DFT results

trigonal Pb3GeSn2 [P3m1], under 6 GPa | PBE | average volume per atom: 32.8 Å3/atom
monoclinic Pb2ZnO3 [C2/m], lattice fixed to that of Sn2ZnO3 | WC | computed smallest direct gap: 1.292 eV
orthorhombic SnGeSi2O8 [Cmmm], (001)-plane biaxial strain: +0.8% | RPBE+D3 | conduction-band effective mass: 0.28 m_0
orthorhombic VOCl [Pmmn] | rev-vdW-DF2 | average volume per atom: 16.2 Å3/atom; vs experimental value: volume 16.44 Å³/atom (diffraction)
PdNi [P-3m1], -3% biaxial strain in the (0001) plane | PBEsol | average DOS within approximately ±0.2 eV of the Fermi level: 1.826 states/eV per atom | average v_F: 2.373 10⁵ m/s | degree of spin polarisation around E_F: -70.11 % | maximum local spin moment: 0.776 μ_B | strain energy per atom: 25.37 meV per atom | mean in-plane stress σ_∥ (positive = tensile): -11.91 GPa
orthorhombic Na2CuCrF6 [Pnnm] | r²SCAN | net magnetic moment μ: 0.30 Bohr magnetons per atom
RuCuGa4 [Pmmm] | PBE+rVV10L | average DOS within approximately ±0.2 eV of the Fermi level: 0.353 states/eV per atom
inverse Heusler Mn2NiSi | PBE (remark: not the ground state) | average DOS within approximately ±0.2 eV of the Fermi level: 0.856 states/eV per atom | average v_F: 1.348 10⁵ m/s | degree of spin polarisation around E_F: 48.29 % | maximum local spin moment: 2.757 μ_B
tetragonal Pb2SnTiO6 [P4/mmm] | PBE+rVV10L (remark: doubtful) | conduction-band effective mass: 0.73 m_0
orthorhombic Hg3SeTe2 [Imm2], lattice fixed to that of Cd3SeTe2 | PET-MAD-S 1.6 (machine-learned potential) | bulk modulus K: 44 GPa
tetragonal BaTe3 [P-421m] | r²SCAN | average volume per atom: 36.2 Å3/atom
tetragonal ScAg2 [I4/mmm], uniaxial [110] strain of +1.5% | PBE | computed E_gap: 0.00 eV
monoclinic Ga3P2As [Cm] | MACE-MPA-0 (machine-learned potential) | formation energy from the elements: -0.40 eV atom⁻¹
tetragonal PbZrO2Se [P4mm] | PBE | average volume per atom: 20.1 Å3/atom
monoclinic Si2CGe [Cm], (010)-plane biaxial strain: -3.6% | PBE (remark: doubtful) | strain energy per atom: 35.88 meV per atom
monoclinic ZnSnO2 [P21/m] | LDA (VWN) | computed smallest direct gap: 1.421 eV